DFT results

B₂NP in P-4m2, no. 115, +4.5% strain along [001], no Poisson relaxation; rSCAN; calculated bandgap: 0.83 eV
MgZnO₂ in P3m1, no. 156; revPBE; calculated bandgap: 1.89 eV [lab value: Mg0.5Zn0.5O (alloy): band gap = 4.5 eV (film, metastable solid solution)]
GaBP₂ in R3m, no. 160, biaxial ε∥ = +2%, (0001) plane; PBE+D3(BJ); calculated bandgap: 0.63 eV
zinc-blende ZnS in F-43m, +1% biaxial strain in the (001) plane; DFT (PBEsol); calculated bandgap: 2.01 eV [lab value: unstrained ZnS (sphalerite, F-43m): band gap = 3.7 eV (0 K)]
gahnite (ZnAl₂O₄), external pressure of 6 GPa; optB88-vdW; calculated bandgap: 4.48 eV
B3N2As in I-4m2, -0.8% biaxial strain in the (001) plane; HSE06 hybrid DFT; calculated bandgap: 1.44 eV
AlBP₂ in P3m1, no. 156, +3% strain along [1-100], no Poisson relaxation; DFT (PBEsol); calculated bandgap: 0.27 eV
BN in P-6m2, no. 187, external pressure of 1.5 GPa; GW (G0W0 from PBE); calculated bandgap: 5.88 eV [lab value: BN (P-6m2) at ambient pressure: optical gap = 6.04 eV (deep-UV cryogenic micro-photoluminescence of the exciton)]
B1 LiF, biaxial ε∥ = +0.5%, (111) plane; GW (G0W0 from PBE); calculated bandgap: 13.43 eV [lab value: unstrained LiF (NaCl structure, Fm-3m): band gap = 13.6 eV]
antifluorite Na₂S, biaxial ε∥ = +1.5%, (110) plane; GLLB-SC; calculated bandgap: 5.54 eV
InAl₂P₂As in I-4m2, no. 119, biaxial ε∥ = -3%, (001) plane; revTPSS; calculated bandgap: 1.24 eV
c-BP, +2.4% strain along [001], no Poisson relaxation; GW (G0W0 from PBE); calculated bandgap: 1.78 eV [lab value: unstrained BP (F-43m): band gap = 2.2 eV (powder, optical spectroscopy)]
K₂PdBr₄ in P4/mmm, no. 123, with the lattice vectors of K₂PdCl₄; PBE0@PBE; calculated bandgap: 3.02 eV [lab value: unstrained K2PdBr4 (P4/mmm): optical gap = 1.82 eV (single crystal, 8 K, optical absorption)]
spinel CdAl2O4 in Fd-3m; WC; calculated bandgap: 2.70 eV
zircon (ZrSiO₄); HSE06@PBE; calculated bandgap: 6.89 eV [lab value: band gap = 7.1 eV (estimate from synchrotron-excited luminescence spectra)]
LiMgPdSn in F-43m; DFT-LDA; calculated bandgap: 0.00 eV
B1 AgCl; HSE06@PBE; calculated bandgap: 2.34 eV [lab value: band gap = 3.33 eV]
BaGe in Cmcm, no. 63; DFT (PBE); calculated bandgap: 0.00 eV
Al2NP in Pmc21; GW (G0W0 from PBE); calculated bandgap: 1.57 eV
TaAl in Pm-3m, no. 221; r2SCAN+rVV10; calculated bandgap: 0.00 eV [lab value: TaAl (phase not stated): band gap = 0 eV (metallic, no gap)]
InAlP₂ in P3m1, no. 156, biaxial ε∥ = -1.6%, (0001) plane; HSE06@PBE; calculated bandgap: 2.02 eV [lab value: Al0.5In0.5P (alloy, F-43m): smallest direct gap = 2.69 eV (film, 5 K)]
sinoite (Si₂N₂O); AM05; calculated bandgap: 5.30 eV
Al₄AsSb₃ in P-4m2, no. 115; DFT-LDA; calculated bandgap: 0.94 eV
PdTe₂ in P-3m1, no. 164, biaxial ε∥ = -1.2%, (0001) plane; DFT (PBEsol); calculated bandgap: 0.00 eV [lab value: unstrained PdTe2 (C6, P-3m1): band gap = 0 eV (a metal, no gap)]